Calculated properties

At the HSE level, strontium cadmium arsenide (Sr₂CdAs₂) (Cmc2₁, No. 36) shows an a of 4.463 angstrom, a unit-cell parameter b of 16.95 angstrom, a lattice parameter c of 7.685 angstrom, a density ρ of 4.998 g/cm³, a mean NN distance of 2.884 angstrom and a minimum interatomic distance of 2.699 angstrom. As measured, Sr2CdAs2 (Cmc21) has a = 4.446, b = 16.904, c = 7.588 Å (single crystal, single-crystal X-ray diffraction, on the paper's own axes).